PBE gives a sheet of BSb (biaxially strained in plane by +3.6%) an electron affinity of 4.26 eV. PBEsol predicts that TiGe (space group P63/mmc) has a DOS near E_F (about ±0.2 eV) of 0.270 states/eV per atom and an average Fermi velocity of 3.166 10⁵ m/s. PBE predicts that Cd4Sb2O (space group I4/mmm, tetragonal) has a DOS near E_F (about ±0.2 eV) of 0.282 states/eV per atom. PBE+U gives Sr3CoPtO6 (space group Cc, monoclinic) a heat of formation of -2.33 eV per atom. rigid-ion Morse (force field) gives ordered Mg0.5Zn0.5O (space group R-3m, rhombohedral) (-1% uniaxial strain parallel to [11-20]) a frequency of the lowest Γ-point optical mode (negative values denote imaginary frequencies) of 122.2 cm^-1. LDA gives ordered MoS1.25Se0.25Te0.5 (space group P3m1, trigonal) (3 GPa) (remark: doubtful) a DOS near E_F (about ±0.4 eV) of 0.102 states/eV per atom. PET-OMAD-S (machine-learned potential) predicts that Y5Pb3 (space group P63/mcm, hexagonal) (+2% (10-10) biaxial strain) has a mean atomic volume of 29.2 Å³ per atom. MEAM (force field) gives L12-ordered Fe3Pt (-2.4% (001) biaxial strain) a mean atomic volume of 12.4 Å³ per atom. When unstrained Fe3Pt (Pm-3m) is measured, the volume is 12.97 Å³/atom (diffraction). PET-MAD-S 1.6 (machine-learned potential) predicts that LiYAgP2 (space group Pmmm) (+2% uniaxial strain along [010]) has a mean atomic volume of 17.5 Å³ per atom. MACE-MPA-0 (machine-learned potential) predicts that Fe6CoMnNi2 (space group P4mm, tetragonal) has a frequency of the lowest Γ-point optical mode (negative values denote imaginary frequencies) of 63.52 cm^-1. LDA predicts that TaNbC2 (space group P4/mmm) has a DOS near E_F (about ±0.2 eV) of 0.343 states/eV per atom. PBEsol predicts that ordered Ba0.5Sr0.5TiO3 (space group P4/mmm, tetragonal) (-1.5% uniaxial strain parallel to [001]) (remark: doubtful) has a hole effective mass m_h* harmonically averaged over directions of 1.116 m_e. B3LYP predicts that CrSBr (space group Pmmn) (+1.6% uniaxial strain along [001]) has a net magnetization of 1.00 Bohr magnetons per atom. In the lab, unstrained CrSBr (orthorhombic layered van der Waals, Pmmn) shows a saturation moment per atom of 0.9167 μB (single crystal, in a saturating field, magnetization). r2SCAN+SOC predicts that Ba3Au2 (space group R-3, rhombohedral) has a DOS near E_F (about ±0.4 eV) of 0.825 states/eV per atom. PET-OMat-S (machine-learned potential) predicts that Ti4Al3Ru (space group Im-3m, cubic) (remark: doubtful: the cell is unstable against strain in DFT) has a c11 of 112.1 GPa, a c12 of 133.2 GPa and a c44 of 83.63 GPa. PBE0 predicts that AlBNP (space group P3m1, trigonal) has a calculated VBM–CBM gap of 2.75 eV.